{"formula": "InGaN₂", "sg": "Pmc2₁, No. 26", "xc": "HSE06@PBE", "computed band gap [eV]": 1.57, "experiment": "In0.5Ga0.5N (alloy, wurtzite, P63mc): band gap = 1.75 eV (film, 295 K, optical absorption)"}